Calculated properties

r2SCAN run on La3Zr3Pd8 (space group R3) finished: volume = 21 Å^3/atom
r2SCAN run on CuPt (space group Pmma) finished: volume = 13 Å^3/atom
MACE-MPA-0 (machine-learned potential) run on Pb2CdSnTe4 (space group R3m) finished: volume = 33 Å^3/atom
HSE06 run on Mn2CoGe (space group P4/mmm), -1.5% biaxial strain in the (001) plane (remark: doubtful: it relaxed to a cell whose proportions differ from the given one's by over 8%) finished: volume = 15 Å^3/atom
PBEsol run on HfZr2PdNi3Sb4 (space group Pm), +0.8% biaxial strain in the (001) plane finished: volume = 19 Å^3/atom
r2SCAN run on Ba2Al2O5 (space group Immm) finished: volume = 22 Å^3/atom
PBEsol+D3 run on Ga3PAs2 (space group P-3m1) finished: volume = 18 Å^3/atom
PBEsol run on NdMgPO (space group R-3m) finished: volume = 18 Å^3/atom
r2SCAN run on CaAl2Bi2 (space group R-3m) finished: volume = 30 Å^3/atom
r²SCAN+D4 run on SiS2 (silicon(IV) sulfide) (space group I4/mcm) finished: volume = 26 Å^3/atom [measured: SiS2 (I-42d): volume = 21.34 Å³/atom (diffraction)]
PBEsol run on Ti4CN (space group I-4m2) finished: volume = 13 Å^3/atom
r2SCAN run on Cs2PbHgCl6 (space group P4/mmm), P4/mmm order with 67% unlike pairs finished: volume = 33 Å^3/atom